Simulation summary

Sr3(BO3)2 (strontium orthoborate) (C2/m, no. 12) by HSE → computed energy gap 5.14 eV
trirutile zinc antimonate by HSE → computed energy gap 2.77 eV; vs observed: band gap 3.35 eV (powder, UV-vis diffuse reflectance)
Zn16ZrGe8Si7N32 (P1) by r2SCANh → computed energy gap 3.91 eV
SnTaNbO6 (Cc, no. 9) by HSE → computed energy gap 2.65 eV